Simulation summary

r²SCAN+U run on double perovskite Ca2MnReO6 in P21/c finished: ρλ product along the least favorable axis = 793 ×10⁻¹⁶ Ω m², transport spin polarisation = -100 %
r²SCAN+U+rVV10 run on (H3O)Cr(H5O2)F5·2H2O in Pc finished: per-atom electron population of the occupied F(2p) states = 5.6, band center ε_2p − E_VBM of occupied F states = -3.48 eV
r²SCAN run on ScIrGa in Pnma finished: E_f = -0.9 eV/atom
r²SCAN+rVV10 shifted to the HSE06 gap run on Bi2NpRb3S6 in C2/m, monoclinic finished: index of refraction at 589 nm for light polarized perpendicular to the ab-plane = 2.46, index of refraction at 589 nm along a principal axis tilted 20° from a = 2.69, RI at 589 nm (vibration direction 20° from b) = 2.69
r²SCAN run on La2Ir3PtGa4 in P-4m2 finished: intraband plasma frequency = 3.94 eV, root-mean-square Fermi velocity = 4.77 ×10⁵ m/s, λ × ρ0 = 15.8 ×10⁻¹⁶ Ω m², lowest plasma frequency ωp = 3.09 eV, maximum plasma frequency = 4.30 eV, electrical resistivity times electron mean free path (ρ·λ) for transport along the best axis = 13.1 ×10⁻¹⁶ Ω m²
r²SCAN run on AuCu2Zn8 in Imm2, orthorhombic finished: computed electronic band gap = 0.0 eV
r²SCAN run on Sr3Pt2Si4 in C2/m finished: reflectivity at 450 nm = 36 %, reflectivity at 550 nm = 47 %, reflectivity at 633 nm = 45 %, reflectivity at 650 nm = 44 %
r²SCAN+rVV10 run on C12H12N2O8S in P-1 finished: mean Bader basin volume V_Bader of C = 9.1 Å3, mean Bader basin volume V_Bader of H = 4.1 Å3, mean Bader basin volume V_Bader of O = 17.0 Å3, mean Bader basin volume V_Bader of N = 12.8 Å3, mean Bader basin volume V_Bader of S = 3.6 Å3
r²SCAN+rVV10 run on Ce2CsS8U in P-1, triclinic finished: E_f = -1.6 eV/atom
r²SCAN run on AgBO6Si2 in C2/c, monoclinic finished: mh at 9° to the (001) plane normal = 2.3 m0, b-axis hole effective mass = 5.6 m0, hole effective mass at 9° from the a axis = 8.5 m0
r²SCAN run on Ba2ZnGa in P21/m finished: magnitude of CQ(Ga) = 22.7 MHz, highest nuclear quadrupole resonance frequency of gallium = 12.6 MHz
r²SCAN run on Ag2In4La3 in C2/m, monoclinic finished: C44 = 40.3 GPa, C55 = 28.7 GPa, C66 = 37.5 GPa, C15 = -12.7 GPa, C25 = -1.1 GPa, C35 = -11.0 GPa
r²SCAN run on CsCl-type CdTm finished: volume per atom = 25 Å^3/atom [experiment: volume = 24.21 Å³/atom (diffraction)]
r²SCAN run on Sc2Zn3Zr in P-3m1, trigonal finished: C11 = 178 GPa, C12 = 58.0 GPa, C13 = 37.1 GPa, C33 = 194 GPa, C44 = 40.3 GPa, C14 = 26.5 GPa
r²SCAN run on Rb2Pd3S4 in Fddd finished: mean Bader basin volume V_Bader of Rb = 28.4 Å3, mean Bader basin volume V_Bader of Pd = 19.4 Å3, mean Bader basin volume V_Bader of S = 27.5 Å3
r²SCAN run on B2CoIr2Lu in Cmmm, orthorhombic finished: average QTAIM charge of Lu = 1.73 e, average QTAIM charge of Co = -0.04 e, average QTAIM charge of Ir = -0.75 e, average QTAIM charge of B = -0.09 e